1. PbSn4S5 [I4/mmm], -2% uniaxial strain along [110]: MACE-MPA-0 (machine-learned potential) E_strained − E_unstrained 3.685 meV/atom, stress along the uniaxial loading direction (positive for tension) -2.371 GPa
2. PbSrTi2O6 [#123]: DFT (PBEsol) (remark: doubtful: it includes the strain energy of another functional's geometry) E_f -2.79 eV/atom
3. SnSi6C7 [#160], (0001)-plane biaxial strain: -1%: DFT-LDA theoretical energy band gap 0.56 eV
4. titanium monoselenide (TiSe) [#194], (0001)-plane biaxial strain: -2.4%: DFT (PBEsol) V/N 16.0 Å³/atom; vs measured: unstrained TiSe (P63/mmc): volume = 17.06 Å³/atom (diffraction)